rev-vdW-DF2 run on orthorhombic ordered W0.5Mo0.5O3 (space group Pmn21), sheet, 2 monolayers finished: E_vac − E_VBM = 9.02 eV
LAK run on orthorhombic Ge5Si(100) surface (space group Imm2), slab thickness 8.0 Å, H-passivated finished: E_vac − E_VBM = 4.70 eV
PBE run on rhombohedral InTl(11-20) surface (space group R-3m), 8.7 Å thin film finished: surface energy = 0.30 J m-2
PBE run on HfAgGe (space group I4/mmm), neutral Hf interstitial, 30-atom cell finished: density of states N(E) averaged over approximately E_F ± 0.4 eV = 0.353 states/eV per atom
PBEsol run on rhombohedral AgF4La (space group R-3m), point defect V(Ag)^{0}, relative to the pure elements, supercell of 24 atoms finished: energy of formation = 0.34 eV
PBE run on MnP-type NiSi (space group Pnma), (001) surface, 11.0 Å film finished: density of states N(E) averaged over approximately E_F ± 0.2 eV = 0.380 states/eV per atom
rSCAN run on O5Sc2Sn, (001) film, approximately 10 Å thick, indexed in the unit cell of the ordered structure finished: E_vac − E_VBM = 5.71 eV
HSE06 run on tetragonal CuH3K (space group I4/mcm), point defect C(i)^{0}, 30-atom host supercell (remark: doubtful) finished: calculated largest energy gap near the Fermi level = 0.723 eV
LDA run on tetragonal Ag2BaSb4Zr (space group P4mm), point defect Hf(Zr), 1-in-4 replacement (remark: doubtful) finished: density of states N(E) averaged over approximately E_F ± 0.4 eV = 0.367 states/eV per atom
LDA run on VSe2 (space group P-3m1), Cl substituting for Se, 1 in 18 (remark: doubtful) finished: net spin magnetic moment per cell = 0.000 Bohr magnetons
PBE+D3 run on monoclinic CaI6Mg2 (space group C2/m) (remark: doubtful) finished: CBM effective mass = 1.37 mₑ
PBEsol run on IrO2 (space group Pa-3) finished: volume per atom = 9.6 Å3/atom; vs expt.: IrO2 (P42/mnm): volume 10.68 Å³/atom (diffraction)